We ran PBE+D3 on the LiZn(110) surface (Pm-3m, no. 221) (film thickness 6.4 Å) (remark: doubtful: it includes the strain energy of another functional's geometry) and found that its E_surf is 1.11 J m-2. We ran PBE on the (111) surface of L12 LaPb3 (Pm-3m) (8.6 Å film) and found that its E_surf is 0.45 J m-2. When the fcc Au(111) surface (film thickness 16.8 Å) is calculated with LDA (remark: doubtful: it includes the strain energy of another functional's geometry), the E_surf is 1.27 J m-2. In the lab, Au (Fm-3m) shows a mean surface energy of 1.39 J/m² (at the melting point). When the body-centered cubic Mo(111) surface (film thickness 9.9 Å) is calculated with PBEsol, the E_surf is 3.36 J m-2. In the lab, Mo (Im-3m) shows a mean surface energy of 3 J/m². We ran MACE-MPA-0 (machine-learned potential) on the wurtzite CdS(11-20) surface (film thickness 4.1 Å) and found that its E_surf is 0.24 J m-2. When the ScIn2Al3N6(10-10) surface (P31m, no. 157) (film thickness 9.8 Å) is calculated with PBEsol, the E_surf is 1.52 J m-2. We ran PBE on the Mg2MnB6(001) surface (C2/m, no. 12) (film thickness 12.4 Å) and found that its E_surf is 1.74 J m-2. We ran PET-OMat-S (machine-learned potential) on the tetragonal YOF(100) surface (P4/nmm, no. 129) (film thickness 5.7 Å) and found that its E_surf is 1.08 J m-2. When the tetragonal zircon BiVO4(110) surface (film thickness 10.3 Å) is calculated with PET-OMat-S (machine-learned potential), the E_surf is 0.47 J m-2. We ran r²SCAN on the (100) surface of AgAl5 (C2/m) (7.1 Å film) (remark: doubtful: it includes the strain energy of another functional's geometry) and found that its E_surf is 0.92 J m-2. When the (10-10) surface of CoCu (P-3m1) (4.3 Å film) is calculated with MEAM (force field), the E_surf is 1.59 J m-2. We ran MACE-MPA-0 (machine-learned potential) on the (110) surface of ZnCdO2 (P4/mmm) (6.9 Å film) and found that its E_surf is 0.40 J m-2. When the SiC(100) surface (Pmma, no. 51) (film thickness 9.0 Å) is calculated with PBEsol+D3 (remark: doubtful: it includes the strain energy of another functional's geometry), the E_surf is 1.94 J m-2. Experiment gives SiC (hexagonal, P63mc) a mean surface energy of 3 J/m². We ran PBE+D3(BJ) on the GeSiO4(100) surface (Pmn21, no. 31) (film thickness 4.2 Å) (remark: doubtful: it includes the strain energy of another functional's geometry) and found that its E_surf is 2.37 J m-2. When the Heusler MnNi2Sb(110) surface (Fm-3m, no. 225) (film thickness 4.2 Å) is calculated with PBEsol, the E_surf is 1.24 J m-2. When the (11-20) surface of Co2NiSi6 (P-3m1) (7.5 Å film) is calculated with PBEsol, the E_surf is 1.88 J m-2.